{"formula": "CaIr2Si2", "sg": "P4/nmm", "xc": "DFT-r2SCAN", "average volume per atom [Å^3/atom]": 16.7}
{"formula": "NdInO3", "sg": "R3c", "xc": "DFT-r2SCAN", "average volume per atom [Å^3/atom]": 14.1}
{"formula": "trigonal InPt₂Co₁₅Ag₁₅SbO₃₈", "sg": "P3", "xc": "r2SCAN+U+rVV10", "average volume per atom [Å^3/atom]": 11.2}
{"formula": "triclinic NbRb₃TeS₃", "sg": "P1", "xc": "r2SCAN+rVV10", "average volume per atom [Å^3/atom]": 34.2}
{"formula": "trigonal LaSr₃H₉", "sg": "P3m1", "xc": "DFT-r2SCAN", "average volume per atom [Å^3/atom]": 15.0}
{"formula": "rhombohedral Pt₂CsSe₃", "sg": "R3̄m", "xc": "r2SCAN+rVV10", "average volume per atom [Å^3/atom]": 27.9}
{"formula": "orthorhombic Pd₅KGe₃", "sg": "Cmcm", "xc": "DFT-r2SCAN", "average volume per atom [Å^3/atom]": 18.6}
{"formula": "monoclinic YScO₄", "sg": "P2₁/m", "xc": "DFT-r2SCAN", "average volume per atom [Å^3/atom]": 11.8}
{"formula": "rhombohedral Hf₃MgC₂N₂", "sg": "R3̄m", "xc": "DFT-r2SCAN", "average volume per atom [Å^3/atom]": 11.9}
{"formula": "rhombohedral Au₂Mo₂CO₂", "sg": "R3̄m", "xc": "DFT-PBEsol", "average volume per atom [Å^3/atom]": 12.9}
{"formula": "orthorhombic Al₂CuPN₄", "sg": "Pmn2₁", "xc": "r2SCAN+rVV10", "average volume per atom [Å^3/atom]": 10.0}
{"formula": "LiNi3W4O16", "sg": "P-1", "xc": "r2SCAN+U", "average volume per atom [Å^3/atom]": 10.6}
{"formula": "tetragonal RuZn₈Mg₃₁O₄₀", "sg": "P4/m", "xc": "DFT-r2SCAN", "average volume per atom [Å^3/atom]": 9.4}
{"formula": "trigonal Zr₄Pb₂N₃", "sg": "P3̄m1", "xc": "DFT-r2SCAN", "average volume per atom [Å^3/atom]": 17.6}
{"formula": "hexagonal Pd₂₁Ni₄Zr₇", "sg": "P6₃/mmc", "xc": "DFT-r2SCAN", "average volume per atom [Å^3/atom]": 15.4}
{"formula": "monoclinic Bi₃Sr₄Ba₄SbTe₂", "sg": "C2", "xc": "r2SCAN+rVV10", "average volume per atom [Å^3/atom]": 38.9}
{"formula": "orthorhombic Ga₃IrNi₂", "sg": "Cmmm", "xc": "DFT-r2SCAN", "average volume per atom [Å^3/atom]": 15.0}
{"formula": "orthorhombic LiBC", "sg": "Cmce", "xc": "DFT-r2SCAN", "average volume per atom [Å^3/atom]": 8.4}
{"formula": "orthorhombic SnSe₂", "sg": "Fdd2", "xc": "r2SCAN+rVV10", "average volume per atom [Å^3/atom]": 34.1, "experiment": "SnSe2 (P-3m1): volume 25.73 Å³/atom (diffraction)"}
{"formula": "orthorhombic Ga₂Ba₂O₅", "sg": "Imma", "xc": "r2SCAN+U", "average volume per atom [Å^3/atom]": 14.4}
{"formula": "orthorhombic ThY₂Ge₂Te", "sg": "Pmmn", "xc": "DFT-r2SCAN", "average volume per atom [Å^3/atom]": 25.9}
{"formula": "cubic Zn₃Ni₂Si", "sg": "Fd3̄m", "xc": "DFT-r2SCAN", "average volume per atom [Å^3/atom]": 12.4}
{"formula": "orthorhombic Al₂₂Mo₅", "sg": "Fdd2", "xc": "DFT-r2SCAN", "average volume per atom [Å^3/atom]": 15.2}
{"formula": "hexagonal CuSrSb", "sg": "P6₃/mmc", "xc": "DFT-r2SCAN", "average volume per atom [Å^3/atom]": 26.1}